Simulation summary

Crystal  Symmetry  System  Theory  Remark  Result  experiment
SrInSiH  P3m1  -  MACE-MPA-0 (machine-learned potential)  -  Voigt–Reuss–Hill shear modulus 30.26 GPa; Hill-averaged Young's modulus 76.11 GPa; stiffness matrix element C11 102.9 GPa; stiffness matrix element C12 35.41 GPa; stiffness matrix element C13 31.08 GPa; stiffness matrix element C33 76.04 GPa  -
SrRuIrGa2  I-4m2  -  PET-OMat-S (machine-learned potential)  -  Voigt–Reuss–Hill shear modulus 24.10 GPa; Hill-averaged Young's modulus 64.68 GPa; stiffness matrix element C11 104.4 GPa; stiffness matrix element C12 30.74 GPa; stiffness matrix element C13 60.71 GPa; stiffness matrix element C33 112.1 GPa  -
TaNb2Al  No. 123  -  optB88-vdW  doubtful  average Fermi velocity 3.153 10⁵ m/s  -
Ga7Al  P-6m2  -  HSE06  doubtful: it includes the strain energy of another functional's geometry  heat of formation 0.08 eV/atom  -
HgSe (mercury selenide)  No. 154  -1.5% [1-100] uniaxial strain  SevenNet-l3i5 (machine-learned potential)  without LO-TO splitting  highest-frequency Γ mode without LO–TO splitting 216 cm⁻¹  unstrained HgSe (F-43m): highest zone-centre phonon 133 cm⁻¹ (90 K, Raman scattering)
Ba4PdP  P2/m  -  SevenNet-0 (machine-learned potential)  -  volume per atom 52.6 Å³/atom  -
Y4HfZrN6  C2/m  -3.6% biaxial strain in the (001) plane, other dimensions held  AM05  -  density of states N(E) averaged over approximately E_F ± 0.4 eV 0.177 states/eV per atom  -
MnFe2Co3  P4/mmm  -  BLYP  -  density of states N(E) averaged over approximately E_F ± 0.2 eV 0.479 states/eV per atom; spin polarisation in the vicinity of the Fermi level -12.00 %; highest spin moment of any atom 3.161 μB  -
ScCuPb  No. 216  cell parameters taken from ScAuPb  WC  -  density of states N(E) averaged over approximately E_F ± 0.2 eV 0.203 states/eV per atom; average Fermi velocity 3.748 10⁵ m/s  -
K2AgF3  No. 71  -  PET-MAD-S 1.6 (machine-learned potential)  -  wavenumber of the lowest-lying optical phonon at the Brillouin zone centre (negative if imaginary) 63.54 cm⁻¹  -
ordered GaTe0.5Se0.5  No. 166  -  LDA  -  density of states N(E) averaged over approximately E_F ± 0.2 eV 0.402 states/eV per atom; average Fermi velocity 9.561 10⁵ m/s  -
LaYCu2S4  No. 164  +1.5% isotropic strain within the (11-20) plane  HSE06  -  theoretical smallest direct gap 3.253 eV  -
MgZnCdO3  No. 1  -  PBEsol  doubtful  average ε_∞ 4.873; orientationally averaged refractive index in the long-wavelength limit 2.208  -
Al2CS  No. 122  -  PET-OMAD-S (machine-learned potential)  -  stiffness matrix element C44 93.00 GPa; Poisson's ratio (Voigt–Reuss–Hill average) 0.257; longitudinal sound speed in the polycrystalline material 8.642 km s⁻¹; transverse acoustic velocity v_T in polycrystalline form 4.944 km s⁻¹; Debye temperature from elastic constants 660.5 K  -
TiIr  No. 63  -  HSE06  -  wavenumber of the lowest-lying optical phonon at the Brillouin zone centre (negative if imaginary) 79.99 cm⁻¹  -
CdHg2ZnTeS3  No. 38  applied [010]–[001] shear of +2.25%  Stillinger-Weber (force field)  -  wavenumber of the lowest-lying optical phonon at the Brillouin zone centre (negative if imaginary) 60.16 cm⁻¹  -